{"compound": "MnRhNiGa", "space_group": "Pmmm", "method": "GGA-PBEsol", "E_form [eV atom⁻¹]": -0.35}
{"compound": "MgCoSn2O6", "space_group": "#146", "method": "SevenNet-l3i5 (machine-learned potential)", "VRH shear modulus G [GPa]": 55.38, "Hill-averaged Young's modulus [GPa]": 146.5, "c11 [GPa]": 245.2, "c12 [GPa]": 120.1, "c13 [GPa]": 83.30, "c33 [GPa]": 195.5}
{"compound": "SnZr3Se6Te2", "space_group": "#156", "system": "at 4.5 GPa", "method": "optB88-vdW", "density of states within about 0.4 eV of the Fermi energy [states/eV per atom]": 0.258}
{"compound": "Mg2V2O7", "space_group": "P-1", "system": "-0.5% uniaxial strain along [010]", "method": "HISS", "calculated minimum vertical band gap [eV]": 5.384, "hole conductivity effective mass (directional harmonic mean) [m₀]": 2.877, "elastic strain energy [meV atom⁻¹]": 0.117, "σ (uniaxial, tension positive) [GPa]": -0.559}
{"compound": "Ag2CdGeSSe3", "space_group": "Cm", "method": "PET-OMAD-S+D3(BJ) (machine-learned potential)", "VRH shear modulus G [GPa]": 13.16, "Hill-averaged Young's modulus [GPa]": 36.68, "polycrystalline Poisson's ratio ν (Hill average)": 0.393, "vL (polycrystal) [km s⁻¹]": 3.586, "isotropic aggregate VS [km s⁻¹]": 1.504, "Debye temperature (elastic) [K]": 175.8}
{"compound": "YWAs3", "space_group": "#11", "system": "(001) biaxial strain, ε = -1%", "method": "GGA-PBEsol", "elastic strain energy [meV atom⁻¹]": 1.046, "average in-plane normal stress (+ tensile, − compressive) [GPa]": -0.514}
{"compound": "BaLa2Ir", "space_group": "#166", "system": "(0001) biaxial strain, ε = +0.5%", "method": "PET-OMat-S (machine-learned potential)", "atomic volume [Å³/atom]": 41.4}
{"compound": "NbIr3", "space_group": "Pm-3m", "method": "optB88-vdW", "atomic volume [Å³/atom]": 15.1, "lab value": "volume = 14.75 Å³/atom (diffraction)"}
{"compound": "Cs4RuO4", "space_group": "#12", "method": "r²SCAN", "effective mass of electrons [m₀]": 3.66}
{"compound": "Pb2CdSnSe2S2", "space_group": "#6", "system": "(100) biaxial strain, ε = +1.6%", "method": "SOGGA11", "elastic strain energy [meV atom⁻¹]": 2.307, "average in-plane normal stress (+ tensile, − compressive) [GPa]": 1.067}
{"compound": "SrPbSi", "space_group": "Pnma", "method": "r²SCAN", "atomic volume [Å³/atom]": 28.9}
{"compound": "Y3Ru2Al", "space_group": "#123", "method": "HSE12s+SOC", "density of states within about 0.2 eV of the Fermi energy [states/eV per atom]": 0.452}